First-principles data

Task: estimate the PET-OMat-S (machine-learned potential) result for PbBa (Cmcm).
Answer: enthalpy of formation -0.6 eV per atom
In the lab, it shows a formation enthalpy of -150 kJ/mol, or -0.7773 eV/atom.

Task: estimate the DFT (r2SCAN) result for SnAl$_{2}$SrO$_{6}$ (I$\bar{4}$2m) (at 4 GPa).
Answer: volume 10 Å^3/atom

Task: estimate the PET-OMat-S (machine-learned potential) result for Mn$_{3}$VO$_{8}$ (C2/m).
Answer: incompressibility 182 GPa

Q: What does PET-OMAD-S+D3(BJ) (machine-learned potential) give for InY$_{3}$S$_{3}$Se$_{3}$ (R3m)?
A: The C11 is 74.05 GPa, the C12 is 61.17 GPa, the C13 is 24.26 GPa, the C33 is 57.48 GPa and the C44 is 7.59 GPa.

Q: What does DFT-PBEsol give for Sc$_{2}$YLaO$_{6}$ (R3)?
A: The enthalpy of formation is -3.5 eV per atom.

Q: What does DFT-PBE give for B1 CaTe (at 0.5 GPa)?
A: The m$_{h}$* (harmonic average over directions) is 0.324 m_e.

Q: What does rVV10 give for CrMo$_{3}$S$_{4}$Se$_{4}$ (P3m1) (remark: doubtful)?
A: The C44 is 13.09 GPa and the Poisson's ratio (Hill) is 0.248.

Task: estimate the DFT-PBE result for BiCd$_{2}$Ba$_{2}$AsF$_{2}$ (P4mm) (+1% biaxial strain in the (001) plane).
Answer: m$_{h}$* (harmonic average over directions) 0.251 m_e, strain-induced change in total energy 1.106 meV per atom and average in-plane stress (tensile positive) 0.680 GPa

Q: What does r2SCAN+rVV10 give for PdCoSi2 (P21/m) (remark: doubtful: the k-mesh, or the interpolation on it, may be too coarse)?
A: The density of states within about 0.2 eV of the Fermi energy is 0.290 states/eV per atom.

Q: What does SevenNet-0 (machine-learned potential) give for PtLa (Cmcm)?
A: The volume is 26 Å^3/atom.

Task: estimate the DFT (r2SCAN) result for Sn2CdSeTe2 (P3m1) (remark: doubtful).
Answer: density of states within about 0.2 eV of the Fermi energy 0.039 states/eV per atom

Task: estimate the HSE03 result for SnPb$_{6}$S$_{7}$ (R$\bar{3}$).
Answer: calculated bandgap 0.3 eV

Task: estimate the PBE+D3(BJ) result for LaTaCl8 (P2).
Answer: enthalpy of formation -1.8 eV per atom

Task: estimate the PET-MAD-S 1.6 (machine-learned potential) result for VTaCN (Cm).
Answer: enthalpy of formation -0.9 eV per atom

Task: estimate the DFT-PBE result for Mg2Hg2Se3Te (Pm).
Answer: calculated smallest valence-to-conduction band gap at the same k-point 0.420 eV

Task: estimate the DFT-PBEsol result for SnOS (P2$_{1}$3) (remark: doubtful: the gap is so narrow that the bands may be inverted).
Answer: average electron effective mass 0.07 m_e

Task: estimate the TPSS result for LaAlGe (I41md) (remark: doubtful).
Answer: density of states within about 0.2 eV of the Fermi energy 0.198 states/eV per atom

Q: What does DFT (LDA) give for AlGaN$_{2}$ (Pmn2$_{1}$)?
A: The calculated smallest valence-to-conduction band gap at the same k-point is 3.090 eV.

Task: estimate the PBE0 result for Si$_{3}$Ge$_{2}$Sn (Imm2) (-1.6% uniaxial strain along [100]) (remark: doubtful: the step to a band edge, which was taken from another method's bands, may not hold here).
Answer: calculated smallest valence-to-conduction band gap at the same k-point 1.573 eV

Q: What does DFT-PBE give for LiInO (P4/mmm)?
A: The volume is 14 Å^3/atom.

Task: estimate the PET-OMAD-S+D3(BJ) (machine-learned potential) result for CdHgSe$_{2}$ (P3m1) (+3% shear strain between [1-100] and [0001]).
Answer: lowest q = 0 optical phonon frequency ν$_{opt}$ (minus sign if imaginary) 18.75 1/cm

Q: What does DFT-PBE give for chalcopyrite AlAgTe$_{2}$ (+1.5% biaxial strain in the (001) plane) (remark: doubtful)?
A: The ε(0) is 11.

Task: estimate the DFT-PBE result for SnCs$_{2}$Br$_{3}$I$_{3}$ (Fmm2) (+2.4% biaxial strain in the (100) plane).
Answer: a 11.30 Å, b lattice parameter 11.99 Å, cell length c 12.05 Å, ρ 4.085 g/cc, average distance from each atom to its closest neighbor 3.066 Å and smallest first-neighbour distance of bromine 2.672 Å

Q: What does DFT (r2SCAN) give for alpha-CsCl (Pm$\bar{3}$m)?
A: The volume is 35 Å^3/atom.
In experiments on it, the volume is 34.84 Å³/atom (diffraction).

Task: estimate the DFT-PBEsol result for NiMo$_{3}$ (Pm$\bar{3}$m).
Answer: calculated bandgap 0.0 eV

Task: estimate the DFT-PBEsol result for Sn$_{2}$Sc (Fd$\bar{3}$m).
Answer: volume 25 Å^3/atom

Task: estimate the PBE+D3(BJ) result for Al$_{4}$Te$_{2}$SeS (P3m1) (+3% biaxial strain in the (0001) plane, other dimensions held).
Answer: lowest q = 0 optical phonon frequency ν$_{opt}$ (minus sign if imaginary) 18.31 1/cm

Q: What does DFT-PBEsol give for SnSi4C (Cm) (-0.75% biaxial strain in the (010) plane)?
A: The calculated bandgap is 0.0 eV.

Q: What does PBE+D3(BJ) give for wurtzite ZnS (P6$_{3}$mc)?
A: The calculated smallest valence-to-conduction band gap at the same k-point is 2.072 eV.
Experimentally, it has a band gap of 3.91 eV (2H, 2 K, gap at Gamma).

Q: What does revPBE give for Sb$_{2}$TaOsO$_{8}$ (I$\bar{4}$)?
A: The density of states within about 0.4 eV of the Fermi energy is 0.243 states/eV per atom, the spin polarization ratio near the Fermi energy is -20.51 % and the largest local spin magnetic moment μ$_{spin}$ is 0.341 μ_B.

Q: What does PET-MAD-S 1.6+D3(BJ) (machine-learned potential) give for PtSn$_{2}$Se$_{6}$ (P$\bar{3}$m1) (+1.2% uniaxial strain along [11-20])?
A: The volume is 24 Å^3/atom.

Q: What does DFT (r2SCAN) give for SnSi$_{3}$O$_{8}$ (P2/m) (+1.5% uniaxial strain along [001], other dimensions held)?
A: The calculated smallest valence-to-conduction band gap at the same k-point is 3.715 eV.